Calculations on tetragonal BiNiPd<sub>6</sub> (space group P4/mmm) with HSE03 (remark: doubtful) yield a volume of 15.8 Å³/atom.

With GGA-PBEsol, we obtain for In2Al2B3N7 (space group Imm2) a volume of 9.4 Å³/atom.

With GGA-PBEsol, we obtain for triclinic Li<sub>3</sub>NaO<sub>4</sub>Pt (space group P1) (Cm order with 38% unlike pairs) a volume of 11.4 Å³/atom.

Calculations on hexagonal MnN<sub>2</sub>W (space group P6<sub>3</sub>/mmc) with SevenNet-0 (machine-learned potential) yield a volume of 9.7 Å³/atom.

With r²SCAN, we obtain for Rb3KZn2Pb2 (space group Pm) (-1.5% biaxial strain in the (001) plane) a volume of 39.2 Å³/atom.

With PET-OMat-S (machine-learned potential), we obtain for triclinic ordered RbTe<sub>0.5</sub>Se<sub>0.5</sub>S<sub>2</sub> (space group P1) (-2.4% uniaxial strain along [001]) a volume of 32.9 Å³/atom.

Calculations on cubic CuPdSc<sub>2</sub> (space group Fm-3m) with PET-OMAD-S (machine-learned potential) yield a volume of 17.0 Å³/atom.

Calculations on orthorhombic Co<sub>2</sub>NiRu<sub>3</sub>TiW (space group I2<sub>1</sub>2<sub>1</sub>2<sub>1</sub>) (at 8 GPa) with MACE-MPA-0 (machine-learned potential) yield a volume of 12.7 Å³/atom.

Calculations on cubic trinickel silicide (Ni<sub>3</sub>Si) (space group Pm-3m) with AM05 yield a volume of 10.4 Å³/atom.

Calculations on tetragonal BaLaN<sub>5</sub>Ti<sub>2</sub> (space group P4/mmm) (+0.5% uniaxial strain along [001]) with r²SCAN yield a volume of 14.3 Å³/atom.

Calculations on GaScIn2N4 (space group I-4m2) with GGA-PBEsol yield a volume of 11.5 Å³/atom.

Calculations on rhombohedral Mg<sub>3</sub>Se<sub>2</sub>SnTe<sub>2</sub> (space group R3m) (-1.2% biaxial strain in the (11-20) plane) with GGA-PBEsol yield a volume of 24.2 Å³/atom.

With PET-OMAD-S (machine-learned potential), we obtain for orthorhombic As<sub>4</sub>BGa<sub>4</sub>P (space group Imm2) a volume of 20.1 Å³/atom.

Calculations on tetragonal AgBiCu (space group I4/mmm) with PET-MAD-S 1.6 (machine-learned potential) yield a volume of 20.1 Å³/atom.

As measured, unstrained Be3N2 (Ia-3) has a volume of 6.75 Å³/atom (diffraction). With rMS-RPBEl, we obtain for Be3N2 (space group P63/mmc) (+1.5% biaxial strain in the (0001) plane) a volume of 7.1 Å³/atom.

Calculations on Ni5Cu3 (space group R-3m) with SevenNet-0 (machine-learned potential) yield a volume of 11.1 Å³/atom.

With GGA-PBEsol, we obtain for tetragonal MoPt<sub>4</sub> (space group I4/mmm) a volume of 15.0 Å³/atom.

With r²SCAN, we obtain for tetragonal AgCo<sub>3</sub>Ti<sub>8</sub> (space group P4/mmm) a volume of 15.1 Å³/atom.

In experiments on C5H5N3O (P-1) at ambient pressure, the volume is 9.62 Å³/atom (122 K, diffraction). With vdW-DF3-opt1, we obtain for triclinic C<sub>5</sub>H<sub>5</sub>N<sub>3</sub>O (space group P-1) (at 6 GPa) a volume of 7.5 Å³/atom.

Calculations on rhombohedral Al<sub>4</sub>As<sub>3</sub>In<sub>3</sub>P<sub>4</sub> (space group R3m) (at 3 GPa) with GGA-PBEsol yield a volume of 22.7 Å³/atom.

With r²SCAN, we obtain for tetragonal CuSb<sub>4</sub>Sn<sub>5</sub> (space group I4/mmm) a volume of 27.2 Å³/atom.

With PET-OMat-S (machine-learned potential), we obtain for orthorhombic Pd<sub>2</sub>Ru<sub>3</sub>Ta<sub>3</sub> (space group Pmmm) (-1.5% biaxial strain in the (100) plane) a volume of 15.4 Å³/atom.

Calculations on orthorhombic HfO<sub>5</sub>Y<sub>2</sub> (space group Cmcm) (-1.2% biaxial strain in the (001) plane) with r²SCAN yield a volume of 15.2 Å³/atom.

With TPSS, we obtain for cubic TlY<sub>3</sub> (space group Pm-3m) a volume of 28.3 Å³/atom.